Simulation summary

- GeBi₂S₂Te₂ [Pmm2], at 0.5 gigapascals: DFT (PBEsol) volume 28.9 Å3/atom
- NaLiZrF6 [P312]: PET-OMat-S (machine-learned potential) volume 13.0 Å3/atom
- SrCu₄Sn₂ [I4/mcm], -1.2% equibiaxial strain in (001): DFT (r2SCAN) volume 18.2 Å3/atom
- CrWN₂ [Cm], -1.5% equibiaxial strain in (001): DFT (PBEsol) volume 9.1 Å3/atom
- C₁₆H₁₀ZnN₄S₄ [C2], -1% equibiaxial strain in (010): r²SCAN+D3(BJ) volume 11.9 Å3/atom
- InAl₃N₄ [Pm], +3% equibiaxial strain in (001): DFT (r2SCAN) volume 12.1 Å3/atom
- Ba₂CoCuN [P4/mmm]: DFT (r2SCAN) volume 22.8 Å3/atom
- Ti₆Co₅Fe [Immm]: MACE-MPA-0 (machine-learned potential) volume 13.2 Å3/atom
- Lu3C2 [P-3m1]: OFR2 volume 18.3 Å3/atom
- CaO (calcium oxide) [Pm3̄m]: AFQMC volume 12.3 Å3/atom; vs experimental value: CaO (Fm-3m): volume = 13.97 Å³/atom (293 K, diffraction)
- Y₂Hf₂Ni₃ [R3̄m]: SevenNet-0 (machine-learned potential) volume 20.3 Å3/atom
- KBiSn₂O₆ [R3]: optB88-vdW volume 14.3 Å3/atom
- HgCdSeTe [P3m1], -1.2% uniaxial strain along [1-100]: Stillinger-Weber (force field) volume 30.7 Å3/atom
- FeCoSi [Pnma], -1.2% equibiaxial strain in (010): DFT (PBEsol) (remark: doubtful: the cells may be in different spin or electronic states, so their differences needn't come from the stated change) volume 10.2 Å3/atom
- CuVF₆ [R3̄]: B3PW91 volume 13.6 Å3/atom
- RuCoIr₆ [P4/mmm], at 2.5 gigapascals: DFT (PBEsol) volume 13.4 Å3/atom
- CSe₂ (carbon diselenide) [Pbcn], at 2 gigapascals: DFT-LDA volume 23.1 Å3/atom
- Sr₄MgZn₃ [P4/mmm]: DFT (r2SCAN) volume 31.0 Å3/atom
- Co₇Pd [P6̄m2], +0.5% equibiaxial strain in (101̄0): MEAM (force field) volume 11.9 Å3/atom
- BaZrN₂ [R3̄m]: hybrid DFT (HSE06) volume 15.7 Å3/atom
- MgZn2HgSe4 [Aem2]: PET-OMAD-S (machine-learned potential) volume 24.7 Å3/atom
- C₂N₄O₄S₃ [C2/c]: MACE-MPA-0+D3(BJ) (machine-learned potential) volume 15.8 Å3/atom; vs experimental value: volume = 15.61 Å³/atom (293 K, diffraction)
- chalcopyrite silver gallium telluride, +0.5% [110] uniaxial strain: DFT (PBEsol) volume 29.9 Å3/atom; vs experimental value: unstrained AgGaTe2 (I-42d): volume = 29.51 Å³/atom (diffraction)
- delafossite CuAlO2 [R-3m], -2% uniaxial strain along [0001]: rigid-ion Morse (force field) volume 9.7 Å3/atom; vs experimental value: unstrained CuAlO2 (R-3m): volume = 10.04 Å³/atom (diffraction)